How well do first-principles methods describe C3H8N10O4 (P-1)?

Volume: measured: 9.96 Å³/atom (163 K, diffraction) | calculated: r²SCAN+rVV10 9.09 Å³/atom